DFT results

TiOBr (space group Pmmn)
functional: r2SCANh
calculated energy gap: 1.53 eV
lab value: band gap 2.0 eV (single crystal, transmittance edge)

ScAlO3 perovskite (space group Pnma)
functional: vdW-DF-cx
elastic stiffness c33: 388 GPa
elastic stiffness c44: 120 GPa
elastic stiffness c66: 158 GPa

vaesite (NiS2)
functional: RPBE
bulk modulus B: 80 GPa
lab value: bulk modulus 109 GPa (vaesite, linear P-V fit to 4 GPa, static compression)

ottemannite Sn2S3 (space group Pnma)
functional: PBEsol
formation energy: -0.44 eV atom⁻¹
lab value: formation enthalpy -263.6 kJ/mol, or -0.5464 eV/atom (orthorhombic, 298 K)

ThOSe (space group P4/nmm)
functional: B3LYP
cell parameter a: 4.066 angstrom
length of lattice vector c: 7.185 angstrom
lab value: a = 4.038, c = 7.019 Å (PbFCl type, X-ray diffraction)

C15 GdFe2
functional: r2SCAN0
cell parameter a: 7.606 angstrom
lab value: a = 7.389 Å (MgCu2 type, X-ray diffraction)

c-Zr3N4
functional: PBE0
calculated E_g (direct): 2.25 eV
lab value: band gap 1.6 eV (cubic Th3P4 type, direct; spectroscopy combined with theory, soft X-ray spectroscopy)

In4Se3 (space group Pnnm)
functional: LDA
sound velocity, longitudinal: 3.23 km/s
transverse sound velocity: 1.76 km/s
Debye temperature θ_D: 194 K
lab value: longitudinal speed of sound 3.15 km/s (polycrystal, ultrasonic measurement), transverse speed of sound 1.81 km/s (polycrystal, ultrasonic measurement), Debye temperature 198 K (from elastic constants, ultrasonic pulse-echo)

SmPO4 (space group P21/c)
functional: LDA
volume per atom: 11.4 Å³/atom
lab value: volume 11.85 Å³/atom (diffraction)

B1 SrO
functional: AM05
remark: without LO-TO splitting
top zone-centre optical mode: 194 cm^-1
lab value: highest zone-centre phonon 224 cm⁻¹

calcite CaCO3 (space group R-3c)
functional: revTPSS
bulk modulus B: 75 GPa
lab value: bulk modulus 71 GPa (calcite)

Yb2Ni12P7 (space group P-6)
functional: revPBE
cell parameter a: 9.117 angstrom
length of lattice vector c: 3.684 angstrom
lab value: a = 9.051, c = 3.658 Å (diffraction)

sillenite-type Bi12GeO20
functional: HSE06+D3
volume per atom: 15.3 Å³/atom
lab value: volume 15.82 Å³/atom (diffraction)

NaAlGe (space group P4/nmm)
functional: r2SCAN+rVV10
sound velocity, longitudinal: 4.96 km/s
transverse sound velocity: 2.91 km/s
Debye temperature θ_D: 347 K

NaV2O4 (space group C2/c)
functional: SCAN
formation energy: -2.56 eV atom⁻¹

rhombohedral CsGeBr3 (space group R3m), on the r2SCAN+rVV10 structure
functional: HSE06
calculated energy gap: 1.51 eV